Computed values

- trigonal MgZn2Te3 in P3m1: PBEsol calculated bandgap energy 1.18 eV
- tetragonal Na2Zn2O3 in P43212, -1% biaxial strain in the (100) plane: HSE06@PBE calculated bandgap energy 3.02 eV
- Sc2AlN3 in P-3m1, +0.8% uniaxial strain along [0001]: PBEsol0 calculated bandgap energy 2.09 eV
- tetragonal PbCaHf2O6 in P4/mmm: r2SCAN+rVV10 calculated bandgap energy 3.49 eV
- SnCdO2, two-dimensional structure: WC calculated bandgap energy 1.76 eV
- trigonal AuBiTe2 in P3m1: MS2 calculated bandgap energy 0.00 eV
- cubic BaTiO3, +1.6% biaxial strain in the (001) plane, other dimensions held: PBE calculated bandgap energy 1.66 eV [measured: unstrained BaTiO3 (Pm-3m): band gap = 3.41 eV (thermal gap from high-temperature equilibrium conductivity (above 600 C), conductivity minimum vs PO2)]
- In2GaAlO6 in R3, +3% shear strain between [11-20] and [1-100]: PBE0@PBE calculated bandgap energy 4.46 eV
- tetragonal InPS4 in I-4, at 4 GPa: r2SCAN calculated bandgap energy 2.68 eV [measured: InPS4 (I-4) at ambient pressure: band gap = 3.44 eV]
- cubic ordered Al0.75In0.25N in Pm-3m, -1% uniaxial strain along [110]: PBE0@PBE calculated bandgap energy 3.99 eV
- Ta4AlSiC2 in Pm, at 20 GPa: r2SCAN calculated bandgap energy 0.00 eV
- Hf2TiMoSi4 in Pmmm, at 16 GPa: r2SCAN calculated bandgap energy 0.00 eV